Ag1 Zn3 (P-6m2, #187), +3.6% biaxial strain in the (0001) plane / DFT (r2SCAN) / V/N: 16 A^3/atom
O5 Si1 W1 (Pm, #6) / GLLB-SC (remark: doubtful) / electron band mass: 2.08 m_e
ordered Mg0.25Cd0.75S (Amm2, #38), -4.5% uniaxial strain along [001], other dimensions held / PET-OMat-S (machine-learned potential) / elastic strain energy: 11.05 meV atom⁻¹ / σ_uniaxial (tensile > 0): -3.142 GPa
Sr3ZrIrO7 (I4mm) / DFT (PBEsol) / enthalpy of formation: -2.5 eV atom⁻¹
NbTaZr2Si4 (Pmmm) / PET-MAD-S 1.6 (machine-learned potential) (remark: without LO-TO splitting) / ω_max(Γ): 368 1/cm
Pt3 W4 (I4mm, #107) / PET-OMat-S (machine-learned potential) (remark: without LO-TO splitting) / ω_max(Γ): 211 1/cm
I1 K1 Se3 (R3m, #160) / DFT (PBEsol) / enthalpy of formation: -0.3 eV atom⁻¹
Sb2 Se1 Te2, atomically thin sheet, -0.5% biaxial strain in its plane / HSE06@PBE / theoretical energy band gap: 1.0 eV
C1 Si1 Ta1 V1 (R3m, #160), +1.5% biaxial strain in the (0001) plane / DFT (PBE) / D(E) averaged from about 0.2 eV below to about 0.2 eV above EF: 0.866 states/eV per atom / ⟨vF⟩: 3.580 10⁵ m/s / elastic strain energy: 3.720 meV atom⁻¹ / half-trace of the in-plane stress tensor (compression negative): 3.324 GPa
Ba3 O9 Sn2 Zr1 (P4/mmm, #123) / vdW-DF-cx / enthalpy of formation: -2.9 eV atom⁻¹
Mn3 Sn1 (P63/mmc, #194), spins ferromagnetic / revTPSS / V/N: 13 A^3/atom
Au12 Sb1 Sn3 (Pmm2, #25) / DFT (PBEsol) / enthalpy of formation: -0.1 eV atom⁻¹
ZrNbNi2Si4 (Pmmm) / DFT (PBEsol) / volumetric mass density: 6.182 g/cm3 / mean distance to the closest neighbouring atom: 2.582 angstrom / a-axis length: 3.624 angstrom / unit-cell parameter b: 3.678 angstrom / c-axis length: 8.341 angstrom / avg. 1NN shell distance (Ni site): 2.705 angstrom
Cu2 S4 Ta1 Tl1 (Ama2, #40), +2.4% biaxial strain in the (001) plane / DFT (PBEsol) / a-axis length: 7.463 angstrom / unit-cell parameter b: 18.40 angstrom / c-axis length: 5.471 angstrom / volumetric mass density: 5.665 g/cm3 / mean distance to the closest neighbouring atom: 2.395 angstrom / shortest Tl nearest-neighbour distance: 3.061 angstrom; vs expt.: Cu2 S4 Ta1 Tl1 (Ama2): a = 7.387, b = 18.092, c = 5.523 Å (diffraction, on the paper's own axes)
FeCo9 (P-6m2), at 1.5 GPa / DFT (PBE) / V/N: 11 A^3/atom
Ag1 Co1 In1 Pd3 (P3m1, #156) / MACE-MPA-0 (machine-learned potential) / elastic modulus C11: 195.0 GPa / elastic modulus C12: 108.3 GPa / elastic modulus C13: 79.62 GPa / elastic modulus C33: 205.9 GPa / elastic modulus C44: 16.77 GPa
Co2 Mn2 N1 (P4/mmm, #123), +2% biaxial strain in the (110) plane, other dimensions held / AM05 / net magnetic moment μ: 1.4 μB per atom
Au1 In4 Ni3 (P3m1, #156), on the lattice of AuPd3In4 / DFT (PBE) / D(E) averaged from about 0.2 eV below to about 0.2 eV above EF: 0.768 states/eV per atom
cubic NaTaO3 (Pm-3m, #221), +3% biaxial strain in the (001) plane / DFT (LDA) (remark: doubtful) / harmonic average of the effective mass of holes over crystal directions: 1.665 m_e
ScInO3 (R3c), -2.4% biaxial strain in the (0001) plane / DFT (PBEsol) / a-axis length: 5.270 angstrom / c-axis length: 14.78 angstrom / volumetric mass density: 5.822 g/cm3 / mean distance to the closest neighbouring atom: 2.048 angstrom / shortest Sc nearest-neighbour distance: 2.034 angstrom / distance from scandium to the furthest atom in its first coordination sphere: 2.176 angstrom
MoIn4 (Immm) / RPBE / net magnetic moment μ: 0.3 μB per atom
Ge1 O4 Zn3 (P3m1, #156) / SevenNet-0 (machine-learned potential) / lowest optical phonon frequency at Γ (imaginary shown as negative): 18.70 1/cm
SiO2 (C2221), -2% biaxial strain in the (001) plane / DFT (r2SCAN) / theoretical direct band gap: 6.418 eV; vs expt.: unstrained SiO2 (P42/mnm): optical gap = 8.75 eV (single crystal, 290 K, optical absorption threshold)
Ge1 In1 S1 Sc1 (P3m1, #156) / PBE+D3(BJ) / volumetric mass density: 4.493 g/cm3 / mean distance to the closest neighbouring atom: 2.591 angstrom / a-axis length: 4.391 angstrom / c-axis length: 5.854 angstrom / average distance from the Ge site to its 4 nearest neighbors: 2.692 angstrom
Ga2 O3 (R-3, #148), on the lattice of Al2O3 / PBE0@PBE / theoretical energy band gap: 6.2 eV; vs expt.: unstrained Ga2 O3 (β, C2/m): band gap = 4.6 eV
Ce2SnS5 (Pbam) / CHGNet 0.3.0 (machine-learned potential) (remark: doubtful: it relaxed to a cell whose proportions differ from the given one's by over 8%) / V/N: 22 A^3/atom
In2TeSe (P3m1) / r²SCAN+D3(BJ) / V/N: 33 A^3/atom
Al3 Pt2 (P-3m1, #164) / MACE-MPA-0 (machine-learned potential) / enthalpy of formation: -1.0 eV atom⁻¹; vs expt.: formation enthalpy = -475 kJ/mol, or -0.9846 eV/atom (quoted from the de Boer and Pretorius compilations)
8H-ZnS / DFT (r2SCAN) / V/N: 20 A^3/atom; vs expt.: volume = 19.71 Å³/atom (8-layer polytype, diffraction)
Ge5 Si1 (Imm2, #44), +1% biaxial strain in the (001) plane / GFN1-xTB (tight binding) / lowest optical phonon frequency at Γ (imaginary shown as negative): 66.34 1/cm
Al1 In1 N3 Y1 (P3m1, #156) / PET-MAD-S 1.6+D3(BJ) (machine-learned potential) / enthalpy of formation: -1.1 eV atom⁻¹
SrZrNi4P4 (C2/m) / optB88-vdW / D(E) averaged from about 0.2 eV below to about 0.2 eV above EF: 0.326 states/eV per atom